DFT results

Q: What does DFT (r2SCAN) give for ScPtNi2 (space group P4/mmm) (at 10 GPa)?
A: The net magnetic moment μ is 0.17 μB/atom.

Task: estimate the DFT (r2SCAN) result for intermetallic Zr$_{2}$Au$_{3}$In$_{2}$ (space group #166).
Answer: cell volume per atom 21.6 Å^3/atom

Q: What does vdW-DF2 give for Ba4AgAs (space group P2/m)?
A: The electronic DOS in a window of about ±0.2 eV centered on the Fermi energy is 0.737 states/eV per atom.

Task: estimate the optB86b-vdW result for Hf$_{3}$TaN$_{3}$ (hafnium tantalum nitride) (space group #160).
Answer: electronic DOS in a window of about ±0.2 eV centered on the Fermi energy 0.462 states/eV per atom

Q: What does DFT (r2SCAN) give for Cs$_{2}$ZnF$_{5}$ (cesium zinc fluoride) (space group #123)?
A: The frequency of the lowest Γ-point optical mode (negative values denote imaginary frequencies) is 56.55 cm-1.

Q: What does non-SCC DFTB (tight binding) give for O$_{2}$Si (space group #155) (under an applied pressure of 10 GPa)?
A: The cell volume per atom is 12.9 Å^3/atom.
Experiment gives O2Si (P3121) at ambient pressure a volume of 12.58 Å³/atom (diffraction).

Task: estimate the DFT (r2SCAN) result for CuNiO2 (space group C2/m) (+0.5% biaxial strain in the (001) plane) (remark: doubtful).
Answer: largest on-site spin moment 1.559 Bohr magnetons, strain-induced change in total energy 0.435 meV per atom and average in-plane stress (tensile positive) 1.452 GPa

Q: What does DFT (r2SCAN) give for SrSnO3 (space group Cmcm)?
A: The computed electronic band gap is 3.13 eV.
Measurements on SrSnO3 (orthorhombic perovskite, Pnma) find a band gap of 4.27 eV (indirect).

Q: What does AM05 give for GaInS$_{2}$Te$_{2}$Zn (space group #1) (remark: doubtful: it includes the strain energy of another functional's geometry)?
A: The ΔH$_{f}$ is -0.47 eV/atom.

Q: What does DFT (LDA) give for BiGa$_{4}$NP$_{2}$ (space group #25)?
A: The cell volume per atom is 19.6 Å^3/atom.

Task: estimate the DFT (r2SCAN) result for intermetallic Sc$_{3}$Pd$_{2}$Pt (space group #123).
Answer: ΔH$_{f}$ -1.07 eV/atom

Task: estimate the DFT-PBEsol result for intermetallic Ba$_{2}$Ni$_{3}$ (space group #164).
Answer: B$_{0}$ 31 GPa